When monoclinic Ba₂BiTaO₆ is calculated with revTPSS, the calculated Eg (direct) is 2.584 eV. Experimentally, Ba2BiTaO6 (R-3) has a band gap of 3.2 eV (film, 40 nm, optical absorption). When ScGe₂SbTe₅ (space group P3m1) is calculated with HSE03, the calculated Eg (direct) is 0.599 eV.